Computed values

Compound	Symmetry	Functional	Remark	Result	experimental value
Y2GeWO8	I-4m2	r2SCAN meta-GGA	-	volume 13.8 Å³ per atom	-
Na3Ba4AgTe3SeF4	Cm	r2SCAN+rVV10	-	bulk modulus 40 GPa	-
Na2Sn3O7	P-1, no. 2	HSE06 hybrid DFT	-	theoretical band gap 3.90 eV	-
Mo5Ge3	I4/mcm, no. 140	r2SCAN meta-GGA	-	bulk modulus 231 GPa	-
As2O3	Cc, no. 9	r2SCAN meta-GGA	-	volume 17.0 Å³ per atom	As2O3 (P21/c): volume = 16.34 Å³/atom (298 K, diffraction)
Y3AlBr3	Pm-3m	r2SCAN+rVV10	-	magnetic moment 0.00 μB per atom	-
Ca2GeS3	P-3m1, no. 164	r2SCAN+rVV10	-	density 3.14 g/cm³; energy above competing phases 101 meV/atom; cohesive energy 4.62 eV/atom	-
Ba3Sr2Sc4NbO13	P-1	r2SCAN meta-GGA	the magnetic order is undecided	magnetic moment 0.04 μB per atom	-